1. MoCu3RuNi3 in #25: hybrid DFT (HSE06) computed energy gap 0.00 eV
2. KInS2 in #5: PET-MAD-S 1.6 (machine-learned potential) bulk modulus K 14 GPa
3. C8H14O4 in #1, (010) biaxial strain, ε = -1%: HSE06+D3(BJ) (remark: doubtful: the cell may not be fully relaxed) computed energy gap 6.79 eV
4. La2S2Te in #160: optPBE-vdW volume 33.0 Å³ per atom
5. ordered Nb0.5Ta1.5C in #12: SCAN D(E) averaged from about 0.4 eV below to about 0.4 eV above E_F 0.282 states/eV per atom
6. Y6OsO12 in R-3: MACE-MPA-0 (machine-learned potential) elastic constant C44 69.72 GPa, VRH Poisson's ratio 0.304, aggregate compressional wave velocity V_P 6.197 km s⁻¹, v_t (polycrystal) 3.290 km s⁻¹, elastic Debye temperature θ_D 455.5 K
7. fcc titanium: DFT (LDA) volume 16.0 Å³ per atom; vs experimental value: Ti (P63/mmc): volume = 17.66 Å³/atom (diffraction)
8. ZrTe2O6 in #164: r2SCAN+D3(BJ) harmonic average of the effective mass of holes over crystal directions 2.460 m₀
9. Lu2S2Te in #71: EV93 conduction-band effective mass 0.37 m₀
10. Fe3Rh2PdNi6 in #25: hybrid DFT (HSE06) D(E) averaged from about 0.4 eV below to about 0.4 eV above E_F 0.258 states/eV per atom, degree of spin polarisation around E_F -17.66 %, maximum spin magnetic moment on a single atom 3.599 Bohr magnetons
11. Ti2MoS2Se4 in #156: hybrid DFT (HSE06) computed lowest direct band-gap energy E_dir 1.290 eV
12. MnFe2Zn in #123: optB86b-vdW (remark: doubtful: it includes the strain energy of another functional's geometry) ΔE_f 0.15 eV atom⁻¹
13. Mn2Li5Ga in #55: DFT (PBEsol) ΔE_f 0.19 eV atom⁻¹
14. Ba2FePbO6 in #225: DFT (r2SCAN) (remark: not the ground state) D(E) averaged from about 0.2 eV below to about 0.2 eV above E_F 0.126 states/eV per atom, degree of spin polarisation around E_F 74.05 %, maximum spin magnetic moment on a single atom 3.392 Bohr magnetons
15. Te2SeSO8 in #8, uniaxial [100] strain of -1.6%: DFT (r2SCAN) volume 15.0 Å³ per atom
16. Na2HgGeS4 in #121: vdW-DF ΔE_f -0.91 eV atom⁻¹